[HSE06] O3SeSr in P21/m, (100)-oriented surface, 8.4 Å film: theoretical band gap = 5.35 eV
[HSE06] L21 AlAu2Sc, (110)-oriented surface, 4.6 Å film: theoretical band gap = 0.00 eV; vs lab value: bulk AlAu2Sc (Fm-3m): band gap 0 eV (a metal, no gap)
[r²SCAN] Ag3CoCu2 in P3m1, (11-20)-oriented surface, 5.4 Å film: theoretical band gap = 0.00 eV
[PBEsol] Ir2NbSb2Y in Pmn21, (010)-oriented surface, 9.0 Å film (remark: doubtful: the gap is so narrow that the bands may be crossed or inverted): theoretical band gap = 0.04 eV
[BLYP+D3] Na3LuCl6 in R-3, (10-10) surface, 8.1 Å film: theoretical band gap = 4.70 eV
[r2SCAN+rVV10] Zr5RuCo4 in P4/mmm: theoretical band gap = 0.00 eV
[HSE06] Mo2Nb in I4/mmm, (001)-oriented surface, 14.3 Å film: theoretical band gap = 0.00 eV
[r²SCAN] AuPd2Pt in C2/m, (11-20)-oriented surface, 6.9 Å film: theoretical band gap = 0.00 eV
[HSE06] WCo3 in Pmmn: theoretical band gap = 0.00 eV
[PBEsol] BaSe3 in Cmcm, (001)-oriented surface, 11.7 Å film: theoretical band gap = 0.56 eV; vs lab value: bulk BaSe3 (P-421m): band gap 1.6 eV (powder, optical absorption edge)
[HISS] InSbTe3 in Pnma, sheet, 1 layer: theoretical band gap = 1.38 eV
[HSE06] SSe3Zn4 in Cm, (010)-oriented surface, 3.9 Å film: theoretical band gap = 3.55 eV
[HSE06] AlCo2Si, (110) thin film, about 8 Å thick (on the ordered crystal's own axes), with In for the outermost Al: theoretical band gap = 0.00 eV
[HSE12] HfS4Ti in P21, (100)-oriented surface, 5.8 Å film: theoretical band gap = 0.97 eV
[HSEsol] 12H-CdI2 in P-3m1: theoretical band gap = 3.18 eV; vs lab value: CdI2 (P63mc): band gap 3.47 eV (an indirect gap, at an unstated temperature, from the absorption edge)
[PBEsol+D3(BJ)] AsCdGaS in R3m: theoretical band gap = 0.42 eV
[PBEsol] NSc2Sn, (11-20) thin film, about 10 Å thick (on the ordered crystal's own axes): theoretical band gap = 0.00 eV
[r²SCAN] C2SiW in R3m: theoretical band gap = 0.00 eV
[HSE06] BeHSbSr in P3m1: theoretical band gap = 1.96 eV
[HISS] AuIn2NiPd in P3m1, (11-20)-oriented surface, 6.6 Å film: theoretical band gap = 0.00 eV
[PBEsol] CuHfPd in I4mm, (100)-oriented surface, 8.4 Å film: theoretical band gap = 0.00 eV
[HSE12s] Cd2Hg2MgTe5 in Imm2: theoretical band gap = 1.13 eV
[sX-LDA] IrPTe in Pmn21: theoretical band gap = 0.30 eV
[HISS] RuV8 in I4/mmm, (101)-oriented surface, 8.4 Å film: theoretical band gap = 0.00 eV